Simulation summary

Compound & Symmetry & Functional & V/N [A^3/atom] & expt. \\
\hline
Al2RhFe & #123 & r2SCAN meta-GGA & 12.9 & - \\
NbBiO4 & #15 & r2SCAN meta-GGA & 13.2 & NbBiO4 (P-1): volume 13.55 Å³/atom (diffraction) \\
ordered In0.25Ga0.75N & #186 & r2SCAN meta-GGA & 12.3 & - \\
ReHfBa2O6 & #225 & r2SCAN meta-GGA & 13.9 & - \\
IrBaTe3 & #15 & r2SCAN meta-GGA & 34.2 & - \\
Pd5V & #65 & r2SCAN meta-GGA & 14.7 & - \\
VMnO3 & #9 & r²SCAN+U & 10.5 & - \\
Fe6Mn2Ta & #36 & r2SCAN meta-GGA & 13.0 & - \\
YMn2Fe3 & P6mm & r2SCAN meta-GGA & 15.7 & - \\
Ag2LaBa2 & #65 & r2SCAN meta-GGA & 37.0 & - \\
WO3 & #161 & r²SCAN+rVV10 & 12.9 & WO3 (P21/c): volume 13.22 Å³/atom (diffraction) \\
IrNi2Cr & #59 & r2SCAN meta-GGA & 12.0 & - \\